tetragonal Fe13Ir3 (space group P4/mmm) | PBEsol | mean atomic volume: 11.9 Å³/atom
SrCuInSe3 (space group Cmcm) | PBEsol | mean atomic volume: 22.8 Å³/atom
orthorhombic La3Pt4Ga4 (space group Immm) | r2SCAN | mean atomic volume: 21.4 Å³/atom
Cu2CdSiS4 (space group I-42m) | LDA | mean atomic volume: 18.3 Å³/atom; vs experimental value: Cu2CdSiS4 (Pmn21): volume 19.24 Å³/atom (diffraction)
cubic Ti6TlSnC2 (space group Fm-3m) | HSEsol | mean atomic volume: 14.6 Å³/atom
trigonal Cd5HgTe6 (space group P31m) | PBEsol | mean atomic volume: 34.3 Å³/atom
Ag2BiO4 (space group I41/a) | SevenNet-0 (machine-learned potential) | mean atomic volume: 13.6 Å³/atom
monoclinic Sr2AgZn (space group Pm) | HSE06 | mean atomic volume: 33.0 Å³/atom
LaYO2Te (space group I4mm) | r2SCAN+rVV10 | mean atomic volume: 20.5 Å³/atom
L12 MgPt3 | LDA | mean atomic volume: 14.7 Å³/atom; vs experimental value: MgPt3 (P4/mmm): volume 14.00 Å³/atom (diffraction)
rhombohedral BeZn3Se3S (space group R3m) | PET-MAD-S 1.6 (machine-learned potential) | mean atomic volume: 20.4 Å³/atom
PtSeTe (space group C2/m) | PBEsol | mean atomic volume: 22.6 Å³/atom
monoclinic niobium triselenide (space group P21/m) | r2SCAN+D3(BJ) | mean atomic volume: 21.2 Å³/atom
cubic Ti3In (space group Pm-3m) | r2SCAN+SOC | mean atomic volume: 17.9 Å³/atom
monoclinic HfTiO (space group P2/m) | MACE-MPA-0 (machine-learned potential) | mean atomic volume: 13.8 Å³/atom
fluorite-type PtSn2 (space group Fm-3m) | MACE-MPA-0 (machine-learned potential) | mean atomic volume: 23.5 Å³/atom; vs experimental value: volume 22.19 Å³/atom (diffraction)